Calculations on CuCa$_{2}$Sr (P4mm, tetragonal) with DFT (PBEsol) yield an incompressibility of 23 GPa.
With DFT (PBEsol), we obtain for Mg2NBr (R-3m) an electron band mass of 0.19 m_0.
Calculations on CaAl2C2 (P-3m1) with DFT (PBEsol) yield an electron band mass of 0.38 m_0.
With DFT-LDA, we obtain for PbS$_{2}$ (I4/mcm, tetragonal) a mean atomic volume of 22.2 Å^3/atom.
Calculations on Ni$_{2}$SrK$_{2}$S$_{4}$ (C2/m, monoclinic) with MACE-MPA-0 (machine-learned potential) yield an E$_{form}$ of -0.96 eV per atom.
Calculations on AlLa$_{2}$Si (Amm2, orthorhombic) with hybrid DFT (HSE06) yield a polycrystalline shear wave velocity of 2.618 km/s and a Θ$_{D}$ (elastic) of 286.6 K.
With DFT (r2SCAN), we obtain for Ba3SrGe2S8 (Pm) a mean atomic volume of 27.5 Å^3/atom.
Calculations on CoCuP (P4/nmm, tetragonal) with hybrid DFT (HSE06) yield a mean atomic volume of 12.0 Å^3/atom.
Calculations on Al$_{4}$InSb$_{5}$ (R3m, rhombohedral) with PET-OMat-S (machine-learned potential) yield a Voigt–Reuss–Hill shear modulus of 24.78 GPa, a VRH-averaged elastic modulus E of 62.86 GPa, an elastic tensor component C$_{11}$ of 82.08 GPa, an elastic tensor component C$_{12}$ of 29.11 GPa, an elastic tensor component C$_{13}$ of 23.51 GPa and an elastic tensor component C$_{33}$ of 91.10 GPa.
With MACE-MPA-0 (machine-learned potential), we obtain for La$_{2}$MgSiO$_{6}$ (I4/m, tetragonal) ((001)-plane biaxial strain: +2.4%) an energy difference ΔE with respect to the unstrained lattice of 12.34 meV/atom and a mean biaxial stress (tension positive) of 6.952 GPa.
With DFT (PBEsol), we obtain for Ba4SbCl5 (Immm) (remark: doubtful) a static dielectric constant of 9.8.
With PET-OMat-S (machine-learned potential), we obtain for Ta$_{7}$Ti (P4/mmm, tetragonal) an E$_{form}$ of 0.02 eV per atom.
With hybrid DFT (HSE06), we obtain for ZrHfIr6 (P4/mmm) a density of electronic states g(E) within roughly 0.2 eV on either side of the Fermi level of 0.489 states/eV per atom.
With PBE0-1/3, we obtain for MgCd3SeTe3 (Pmm2) (+2% uniaxial strain along [010], other dimensions held) a theoretical E$_{gap}$ of 2.85 eV.
With hybrid DFT (HSE06), we obtain for Ga$_{2}$B$_{2}$NAs$_{3}$ (Cm, monoclinic) a lowest optical-branch frequency at the BZ center (negative for an imaginary mode) of -597.1 cm-1.
With DFT (r2SCAN), we obtain for CuPt-ordered Ga$_{2}$PAs an E$_{form}$ of -0.48 eV per atom.
Calculations on ZnMgO$_{2}$ (P4/nmm, tetragonal) (+3% [100] uniaxial strain) with revM11 yield a theoretical minimum direct band gap of 10.59 eV. Experiment gives ZnMgO2 (alloy, P63mc) a band gap of 4.5 eV (film).
With MS-PBEl, we obtain for Bi$_{3}$PdZr$_{2}$ (P-4m2, tetragonal) a density of electronic states g(E) within roughly 0.2 eV on either side of the Fermi level of 0.601 states/eV per atom.
With rVV10, we obtain for Pt$_{2}$Zr$_{2}$Se$_{7}$Te (P3m1, trigonal) an incompressibility of 42 GPa.
With DFT (r2SCAN), we obtain for TiHfCN (Pmm2) a theoretical E$_{gap}$ of 0.00 eV.
Calculations on PbCdF$_{6}$ (R-3, rhombohedral) ((0001)-plane biaxial strain: +3%) with DFT-LDA (remark: without LO-TO splitting) yield a top zone-centre optical mode of 512 cm-1.
With DFT (r2SCAN), we obtain for ZnCaBaSb$_{2}$ (Cmc2$_{1}$, orthorhombic) an electron band mass of 0.28 m_0.
Calculations on AlCuRu (P4/nmm, tetragonal) with SevenNet-0 (machine-learned potential) yield a lowest optical-branch frequency at the BZ center (negative for an imaginary mode) of 103.4 cm-1.
Calculations on Cu$_{2}$AgAsSe$_{4}$ (Pmn2$_{1}$, orthorhombic) with MACE-MPA-0 (machine-learned potential) yield a mean atomic volume of 23.6 Å^3/atom.
With DFT (r2SCAN), we obtain for Ga$_{3}$In$_{2}$BP$_{6}$ (Pmm2, orthorhombic) an electron band mass of 0.35 m_0.
With DFT (PBEsol), we obtain for Al$_{2}$ZnSeTe$_{3}$ (P1, triclinic) a mean atomic volume of 28.3 Å^3/atom.
Calculations on Nb$_{2}$PdTe$_{6}$ (C2/m, monoclinic) with r2SCAN+rVV10 yield a mean atomic volume of 27.3 Å^3/atom.
With DFT (PBEsol), we obtain for Sn$_{2}$Si$_{3}$C$_{3}$ (Pm, monoclinic) ((100)-plane biaxial strain: -0.5%) a lowest optical-branch frequency at the BZ center (negative for an imaginary mode) of 80.39 cm-1.
Calculations on NbLa$_{2}$LiO$_{6}$ (R3, rhombohedral) with HSE12s yield a theoretical E$_{gap}$ of 5.48 eV.
Calculations on cubic BaF2 (Fm-3m) (+1.6% biaxial strain in the (110) plane) with DFT (r2SCAN) (remark: without LO-TO splitting) yield a top zone-centre optical mode of 242 cm-1. Measurements on unstrained BaF2 (fluorite, Fm-3m) find a highest zone-centre phonon of 240.9 cm⁻¹ (single crystal, 300 K, Raman spectroscopy).
With DFT (PBEsol), we obtain for Ga$_{7}$P$_{5}$As$_{2}$ (R3m, rhombohedral) a mean atomic volume of 20.8 Å^3/atom.
With DFT (PBEsol), we obtain for V$_{4}$Ta$_{5}$Hf$_{3}$ (I4mm, tetragonal) a longitudinal sound velocity v$_{l}$ (polycrystalline) of 4.144 km/s, a polycrystalline shear wave velocity of 1.917 km/s and a Θ$_{D}$ (elastic) of 249.6 K.